First-principles data

## VSe (Cmcm, No. 63), ε_[010] = +1.5%, uniaxial
MACE-MPA-0 (machine-learned potential) results
remark: doubtful: it relaxed to a cell whose proportions differ from the given one's by over 8%
mean atomic volume: 17.9 Å³ per atom
experiment: unstrained VSe (P63/mmc): volume 16.59 Å³/atom (diffraction)